DFT results

Q: What does PBEsol give for a neutral native indium interstitial (Inᵢ) in orthorhombic AlGaInSb₃ in No. 44 (30-atom supercell)?
A: The maximum host-atom displacement Δr_max is 3.022 Å.

Task: estimate the r2SCAN result for a neutral Cu vacancy in Mo6IrCu in P4/mmm (32-atom cell).
Answer: N(E) within ~0.4 eV of EF 0.834 states/eV per atom

Q: What does SevenNet-0 (machine-learned potential) give for a (010) slab of orthorhombic Sn₃PbO₈ in No. 65 (thickness t = 10.3 Å)?
A: The surface energy γ is 0.78 J/m^2.

Q: What does PBE give for a neutral nitrogen vacancy (V_N) in rock-salt HfN (32-atom supercell, Hf-rich conditions)?
A: The E_form is -0.38 eV.

Q: What does LDA give for a neutral Si vacancy (site 1 of 2) in SnSi3O8 in Cmmm (24-atom cell, from the pure elements)?
A: The E_form is 14.12 eV.

Q: What does PBEsol give for 1T-MnLi₂O₂?
A: The a-axis length is 3.169 Å, the cell parameter along the c axis is 5.234 Å, the mass density is 3.678 g/cc, the mean nearest-neighbour (NN) spacing is 1.997 Å and the minimum atomic pair distance r_min is 1.937 Å.
As measured, MnLi2O2 (P-3m1) has a = 3.195, c = 5.303 Å (diffraction).

Q: What does PBEsol give for a (101̄1) thin film of Te (t ≈ 10 Å, outermost Te atoms replaced with S)?
A: The mean nearest-neighbour (NN) spacing is 2.220 Å, the vertical height h between the lowest and highest atoms is 5.801 Å and the shortest interatomic distance between a substituted site and the remainder of the film is 2.512 Å.

Q: What does SevenNet-l3i5 (machine-learned potential) give for a (001) slab of tetragonal Cu₂Co in No. 139 (thickness t = 16.8 Å)?
A: The surface energy γ is 1.30 J/m^2.

Task: estimate the r2SCAN+D3(BJ) result for a (111) slab of cubic Au in No. 225 (thickness t = 7.1 Å).
Answer: N(E) within ~0.2 eV of EF 0.292 states/eV per atom

Task: estimate the HSE06@PBE result for the (110) surface of LiI in Fm-3m (4.2 Å film).
Answer: calculated bandgap energy 4.66 eV
Measurements on bulk LiI (Fm-3m) find an optical gap of 5.94 eV (lowest exciton peak).

Q: What does PBEsol give for hexagonal SiC in No. 194 (remark: doubtful)?
A: The N(E) within ~0.4 eV of EF is 0.095 states/eV per atom.

Q: What does PBEsol give for a (010) slab of rhombohedral Al₃Ag in No. 166 (thickness t = 7.2 Å)?
A: The N(E) within ~0.2 eV of EF is 0.303 states/eV per atom.

Q: What does LDA give for monoclinic Ge₂Bi₂Te₅ in No. 8?
A: The cell volume per atom is 30.7 Å³ per atom.

Q: What does r2SCAN give for the (110) surface of WNi in P4/mmm (9.3 Å film)?
A: The N(E) within ~0.2 eV of EF is 0.850 states/eV per atom.

Q: What does PET-MAD-S 1.6 (machine-learned potential) give for a (100) slab of orthorhombic In₅P₂Sb₃ in No. 44 (thickness t = 6.6 Å)?
A: The surface energy γ is 0.55 J/m^2.

Task: estimate the r2SCAN+rVV10 result for Bi substituting for Te (site 3 of 5) in Ge2InSbTe5 in P3m1 (1 in 20).
Answer: N(E) within ~0.4 eV of EF 0.268 states/eV per atom